AlCuIrPt in Pmmm | OFR2 | calculated band gap 0.00 eV
Ti6HfAl in P-6m2 | HSE | calculated band gap 0.00 eV
Cd4OSe3 in P-43m | M06-SX | calculated band gap 0.82 eV
Ag2Se3Ti in Imm2 | MS2 | calculated band gap 0.88 eV
BeS5Zn4 in I-4m2, +2.4% biaxial strain in the (001) plane | HISS | calculated band gap 4.26 eV
CdMgS4Zn2 in R3m, -3.6% uniaxial strain along [11-20] | B1WC | calculated band gap 2.53 eV
Zr3S4Te2 in P3m1, -3% biaxial strain in the (0001) plane | HSE06+D3(BJ) | calculated band gap 0.00 eV
AsGa4P3 in P3m1, -1% biaxial strain in the (11-20) plane | r2SCAN+D4 | calculated band gap 1.30 eV; vs measured: GaP0.75As0.25 (alloy, F-43m): band gap = 2.12 eV (300 K, indirect, single-crystal epitaxial film, optical measurement)
Ge2HfTa2Zr in I4mm, +0.5% uniaxial strain along [110] | GGA-PBEsol | calculated band gap 0.00 eV
Al2IrPt2 in P-3m1, at 20 GPa | sX-LDA | calculated band gap 0.00 eV
Be2Zn2TeSe3 in Pm | r²SCAN | calculated band gap 1.94 eV
CdHgS8Zn6 in P3m1 | DD-r2SCANH | calculated band gap 2.27 eV
Al2AsGa3Sb4 in Imm2, +1.5% uniaxial strain along [010] | HSE | calculated band gap 0.89 eV
C3GeHf2 in P3m1 | r²SCAN | calculated band gap 0.89 eV
Na3As-type Li3P | TASK | calculated band gap 1.77 eV
Ag2AsBaCaP in C2/m | evGW0@r2SCAN | calculated band gap 0.29 eV
BaO8P2Zr in C2/m, on the lattice of BaGeP2O8 | GGA-PBEsol | calculated band gap 4.35 eV
Ga6SSe5 in P3m1, +1.6% uniaxial strain along [1-100] | HSE06+D3(BJ) | calculated band gap 1.66 eV
K2SrMgP2 in P-4m2 | HSE | calculated band gap 1.91 eV
GaInN6Y4 in Cm | GW (G0W0@r2SCAN) | calculated band gap 1.92 eV
scheelite-type BaO4W in I41/a, +2% biaxial strain in the (001) plane | GGA-PBEsol | calculated band gap 4.68 eV
CaCdHN in P63mc | evGW0@PBEsol | calculated band gap 1.98 eV
Cs2H6Pd in Fm-3m | HSE | calculated band gap 4.39 eV
InTe in R-3m, -1.6% biaxial strain in the (0001) plane | PBE0 | calculated band gap 1.65 eV; vs measured: unstrained InTe (I4/mcm): band gap = 0.22 eV (polycrystal, optical absorption)